Ga₃InP₃Sb (space group R3m, rhombohedral), +0.5% biaxial strain in the (0001) plane by HSE06 => atomic volume 23.9 Å3/atom
NbO (space group Pm-3m), -0.5% uniaxial strain along [111] by HSE12s => atomic volume 12.2 Å3/atom; vs experimental value: unstrained NbO (Pm-3m): volume = 12.44 Å³/atom (diffraction)
BiLi₂Rb₄Sb (space group Amm2, orthorhombic), +3% uniaxial strain along [001], other dimensions held by evGW0@PBEsol => calculated band gap Eg 1.09 eV
ZnCd₂MgTe₄ (space group Cm, monoclinic) by SCAN => CBM effective mass 0.11 mₑ
AlCuAg₂ (space group Imm2, orthorhombic) by LDA => DOS within ~0.2 eV of EF 0.280 states/eV per atom, average electron speed at the Fermi level 10.46 10⁵ m/s
ScLa₃O (space group Pm3̄m, cubic) by LDA => bulk modulus K 68 GPa
CaMg2Ga2N4 (space group Cm) by r2SCAN => calculated band gap Eg 2.18 eV
NbRuIr (space group P63/mmc) by MACE-MPA-0 (machine-learned potential) (remark: without LO-TO splitting) => highest Γ-point phonon frequency 207 1/cm
GaAl3As2PSb (space group Pm), +1% biaxial strain in the (001) plane, other dimensions held by PBEsol => lowest zone-centre optic mode frequency (negative when imaginary) 52.33 1/cm
W8Hg (space group I4/mmm) by PBEsol => atomic volume 16.1 Å3/atom
Al₄Hg₃InZn₄ (space group I4mm, tetragonal) by PET-OMAD-S (machine-learned potential) => heat of formation 0.06 eV/atom
Zn2SSe (space group I-42d), -0.5% biaxial strain in the (110) plane by r²SCAN+D4 => calculated band gap Eg 2.31 eV
MgFr₂H₄ (space group I4/mmm, tetragonal) by SOGGA => CBM effective mass 0.35 mₑ
Ga₂Mg (space group P6/mmm, hexagonal) by HSE06 => calculated band gap Eg 0.00 eV
Ti₂As₃S (space group P4mm, tetragonal) by r2SCAN => direction-averaged Drude plasma frequency 3.823 eV, Drude plasma frequency for light polarized in the basal plane 4.628 eV, intraband plasma energy for polarisation parallel to the c axis 1.012 eV, directionally averaged resistivity–mean free path product 24.05 10⁻¹⁶ Ω m², ρλ perpendicular to the c-axis 16.71 10⁻¹⁶ Ω m², ρ × λ parallel to the c axis 196.4 10⁻¹⁶ Ω m²
BiMgBaF (space group P4/nmm, tetragonal) by PBEsol0 => calculated band gap Eg 2.21 eV; vs experimental value: band gap = 0.9 eV (LaOAgS-type (1111) tetragonal, powder, diffuse reflectance)
Ag₃LaSi (space group I4mm, tetragonal) by PBEsol => bulk modulus K 93 GPa
Al₂PdZr₂ (space group P4/mbm, tetragonal) by HSE06 => DOS within ~0.2 eV of EF 0.271 states/eV per atom
In2Ga2SeS3 (space group Pm) by r2SCAN => average high-frequency dielectric constant 6.806, long-wavelength index of refraction (isotropic average) 2.609
NiMo₃ (space group Pm3̄n, cubic) by PBEsol => theoretical density 10.21 g cm⁻³, average distance from each atom to its closest neighbor 2.486 Å, a-axis lattice constant 4.830 Å, average distance from Mo to its 14 nearest neighbors 2.807 Å
PdLaSiN (space group P4/nmm, tetragonal) by PET-OMat-S (machine-learned potential) (remark: without LO-TO splitting) => highest Γ-point phonon frequency 761 1/cm
CdRb₂F₂I₂ (space group I4/mmm, tetragonal), -1% biaxial strain in the (001) plane by rev-vdW-DF2 => energy difference ΔE with respect to the unstrained lattice 1.167 meV per atom, direction-averaged in-plane stress σip (positive for tension) -0.683 GPa
GaIrRuTi (space group F4̄3m, cubic) by TM => atomic volume 13.9 Å3/atom
GaZnAsS (space group R3m, rhombohedral), +0.75% biaxial strain in the (0001) plane by r2SCAN => atomic volume 21.5 Å3/atom